Q: What does hybrid DFT (HSE06) give for orthorhombic yttrium manganite?
A: The narrowing of the HSE06 gap on aligning the spins is 0.79 eV and the HSE06 gap with parallel spins is 1.91 eV.

Task: estimate the DFT (r2SCAN) result for NaTlMg$_2$F$_6$ (P4/mmm, #123).
Answer: volume 12.7 Å³ per atom

Q: What does r2SCAN+U give for Ba$_4$NiRe$_2$O$_{12}$ (R3m, #160)?
A: The volume is 14.2 Å³ per atom.

Q: What does DFT (PBE) give for Rb2ScBr3Cl2 (P21) (no spin)?
A: The volume is 39.3 Å³ per atom.

Q: What does hybrid DFT (HSE06) give for LaLuAl$_2$O$_6$ (R32, #155)?
A: The volume is 10.4 Å³ per atom.

Q: What does DFT (r2SCAN) give for Li$_2$CuO$_2$ (lithium cuprate) (P$\bar{1}$, #2)?
A: The volume is 9.3 Å³ per atom.
Measurements on Li2CuO2 (Immm) find a volume of 9.80 Å³/atom (diffraction).

Task: estimate the r2SCAN+rVV10 result for LaCuZnAs2 (Cm).
Answer: volume 20.9 Å³ per atom

Q: What does DFT (r2SCAN) give for Li$_3$Al$_3$O$_2$(CN$_2$)$_4$ (P$\bar{3}$m1, #164)?
A: The electronic permittivity is 3.25, the lowest optical vibration at Γ is 28 cm⁻¹ and the highest vibration at Γ, with the longitudinal shift is 2355 cm⁻¹.

Q: What does DFT (r2SCAN) give for BaSnWO6 (P6322)?
A: The energy of formation is -2.43 eV per atom.

Q: What does r2SCAN+U give for Sr$_2$MnFeO$_6$ (Fm$\bar{3}$m, #225)?
A: The volume is 11.4 Å³ per atom.

Q: What does DFT (r2SCAN) give for LiBF$_4$ (lithium tetrafluoroborate) (I4$_1$/a, #88)?
A: The energy of formation is -3.14 eV per atom.
Measurements on LiBF4 (P3121) find a formation enthalpy of -1839 kJ/mol (298 K, reaction calorimetry).

Q: What does DFT (r2SCAN) give for TaWB (Cmcm)?
A: The net moment is 0.00 μB per atom.